DFT results

Q: What does PBE+D3(BJ) give for L10 AuAg (P4/mmm) (+1.5% uniaxial strain along [100]) (remark: without LO-TO splitting)?
A: The highest-frequency Γ mode without LO–TO splitting is 170 1/cm.

Task: estimate the SevenNet-l3i5+D3(BJ) (machine-learned potential) result for ZrSi4C5 (R3m) (remark: without LO-TO splitting).
Answer: highest-frequency Γ mode without LO–TO splitting 874 1/cm

Q: What does DFT (PBE) give for α-germanium telluride (remark: without LO-TO splitting)?
A: The highest-frequency Γ mode without LO–TO splitting is 138 1/cm.
As measured, it has a highest zone-centre phonon of 127 cm⁻¹ (rhombohedral ferroelectric, Raman scattering).

Task: estimate the DFT-LDA result for In2GaAs3 (I-4m2) (remark: without LO-TO splitting).
Answer: highest-frequency Γ mode without LO–TO splitting 244 1/cm

Q: What does DFT (PBE) give for InGaAlAs3 (P3m1) (remark: without LO-TO splitting)?
A: The highest-frequency Γ mode without LO–TO splitting is 349 1/cm.

Task: estimate the SevenNet-0 (machine-learned potential) result for Ru2NF2Cl (Pmmm) (remark: doubtful: it relaxed to a cell whose proportions differ from the given one's by over 8%; without LO-TO splitting).
Answer: highest-frequency Γ mode without LO–TO splitting 502 1/cm

Q: What does MACE-MPA-0 (machine-learned potential) give for Ga4Al4Sb3As5 (Pm) (remark: without LO-TO splitting)?
A: The highest-frequency Γ mode without LO–TO splitting is 334 1/cm.

Q: What does PET-OMat-S (machine-learned potential) give for InGaAsSb (P3m1) (remark: without LO-TO splitting)?
A: The highest-frequency Γ mode without LO–TO splitting is 203 1/cm.

Task: estimate the DFT (PBEsol) result for MnV (Pm-3m) (remark: without LO-TO splitting).
Answer: highest-frequency Γ mode without LO–TO splitting 258 1/cm

Q: What does DFT (PBE) give for ordered Cs0.5Na0.5F (R-3m) (+1.5% biaxial strain in the (0001) plane) (remark: without LO-TO splitting)?
A: The highest-frequency Γ mode without LO–TO splitting is 248 1/cm.

Task: estimate the PET-OMat-S (machine-learned potential) result for AlBNP (P3m1) (-2% biaxial strain in the (0001) plane) (remark: without LO-TO splitting).
Answer: highest-frequency Γ mode without LO–TO splitting 872 1/cm

Q: What does DFT (PBE) give for a two-dimensional structure of gallium arsenide (remark: without LO-TO splitting)?
A: The highest-frequency Γ mode without LO–TO splitting is 302 1/cm.